Calculated properties

crystal & symmetry & case & theory & remark & volume per atom [Å³ per atom] & experiment \\
\hline
orthorhombic ZrTe₅ & No. 63 & - & PBE+D3(BJ) & - & 32.2 & - \\
trigonal GaScS₃ & No. 156 & external pressure of 1.5 GPa & r2SCAN+rVV10 & - & 20.6 & - \\
trigonal Ga₄Au₄SSe₇ & No. 156 & external pressure of 2 GPa & PBE+D3(BJ) & - & 23.4 & - \\
orthorhombic AlInMnO₄ & No. 74 & - & PBE+U & - & 11.9 & - \\
CaRuO3 & Pnma & - & CHGNet 0.3.0 (machine-learned potential) & - & 11.7 & volume 11.29 Å³/atom (diffraction) \\
rhombohedral ZnMgO₂ & No. 166 & [1-100] axis strained uniaxially by -1.6% & PBEsol & - & 9.5 & - \\
L12 Fe3Pt & Pm-3m & - & LDA & doubtful & 11.0 & volume 14.49 Å³/atom (diffraction) \\
MnRh2O4 & Fd-3m & - & PBE+U & - & 11.9 & - \\
KFeCl4 & P21/c & no spin & r2SCAN & - & 27.0 & KFeCl4 (P21): volume 29.37 Å³/atom (293 K, diffraction) \\
hexagonal Fe₄Zr₃Sb₂ & No. 189 & external pressure of 6 GPa & PET-OMAD-S (machine-learned potential) & - & 15.8 & - \\
TlBGaAl2As5 & R3m & - & PET-OMat-S (machine-learned potential) & - & 23.1 & - \\
rhombohedral Ge₇Si₃ & No. 160 & -0.8% isotropic strain within the (10-10) plane & PET-OMat-S (machine-learned potential) & - & 22.4 & - \\